DFT results

As measured, AlN (P63mc) has a shear modulus of 126 GPa (ceramic, hot-pressed), a Young's modulus of 345 GPa (bulk value), a Poisson's ratio of 0.24 (ceramic, substrate material), a C11 of 411 GPa (wurtzite, single crystal, Brillouin scattering), a C12 of 148.5 GPa (single crystal, 300 K) and a C13 of 98.9 GPa (single crystal, 300 K).
Q: What does revPBE+D3 give for wurtzite AlN (space group P6₃mc)?
A: The polycrystalline shear modulus G is 120 GPa, the polycrystalline Young's modulus E is 301 GPa, the isotropic transverse contraction ratio is 0.253, the c11 is 383 GPa, the c12 is 140 GPa and the c13 is 108 GPa.

Q: What does r2SCAN+rVV10 give for 2H-SnS₂ (space group P-3m1)?
A: The highest Γ phonon frequency (with NAC) is 359 cm^-1.

In the lab, La2O2Te (I4/mmm) shows a = 4.119, c = 13.085 Å (powder X-ray diffraction).
Q: What does optB88-vdW give for La2O2Te (space group I4/mmm)?
A: The lattice parameter along the a axis is 4.130 Å and the c-axis length is 13.096 Å.

In experiments on B3 Cs1 Ge1 O7 (Pna21), the band gap is 5.76 eV.
Task: estimate the an optimally tuned hybrid with spin-orbit coupling result for orthorhombic B3 Cs1 Ge1 O7 (space group Pna2₁) (using the r²SCAN-relaxed structure).
Answer: theoretical E_gap 8.69 eV

Experimentally, Ga1 Gd4 S9 Sb1 (Aea2) has a volume of 22.16 Å³/atom (293 K, diffraction).
Task: estimate the r2SCAN+rVV10 result for orthorhombic Ga1 Gd4 S9 Sb1 (space group Aea2).
Answer: volume 22.1 Å3/atom

Q: What does MS2 give for A15 Nb₃Ge?
A: The formation enthalpy is -0.35 eV per atom.

Q: What does revPBE+D3 give for C14 Laves phase NbFe₂?
A: The volume is 12.4 Å3/atom.

Experiment gives TiPd (Pm-3m) a volume of 16.08 Å³/atom (diffraction).
Task: estimate the rVV10 result for B19 TiPd (space group Pmma).
Answer: volume 16.0 Å3/atom

Q: What does mTASK give for Na2Zn3(SeO3)4 (space group C2/c) (on the r2SCAN structure)?
A: The theoretical direct band gap is 5.22 eV.

Task: estimate the PBEsol result for monoclinic Mo1 O7 Te1 Zn2 (space group P2₁).
Answer: formation enthalpy -1.57 eV per atom

In the lab, ThC (Fm-3m) shows a = 5.338 Å (NaCl type).
Task: estimate the vdW-DF2 result for rock-salt ThC (space group Fm-3m).
Answer: lattice parameter along the a axis 5.474 Å

In experiments on VNi3 (I4/mmm), the volume is 11.31 Å³/atom (diffraction).
Q: What does PBE give for D022 VNi₃?
A: The volume is 11.2 Å3/atom.

As measured, CsGeI3 (R3m) has a band gap of 1.6 eV.
Task: estimate the DD-r2SCANH with spin-orbit coupling result for CsGeI3 (space group R3m) (on the r2SCAN+rVV10 structure).
Answer: theoretical direct band gap 1.18 eV

Measurements on GaSb (F-43m) find a highest zone-centre phonon of 226 cm⁻¹ (by Raman scattering, on a bulk sample).
Task: estimate the MS2 result for GaSb-I (remark: without LO-TO splitting).
Answer: highest Γ-point phonon frequency 224 cm^-1

In the lab, Se5 Sn1 Sr2 (P21212) shows a = 12.028, b = 16.541, c = 8.611 Å (293 K, diffraction, on the paper's own axes).
Task: estimate the LAK result for orthorhombic Se5 Sn1 Sr2 (space group P2₁2₁2).
Answer: lattice parameter along the a axis 12.297 Å, unit-cell edge length b 17.029 Å and c-axis length 8.832 Å

Experiment gives ZnS (F-43m) a C44 of 46.13 GPa (sphalerite, 298 K).
Task: estimate the revPBE+D3 result for zincblende ZnS (space group F-43m).
Answer: c33 103 GPa, c44 46.0 GPa and c66 46.0 GPa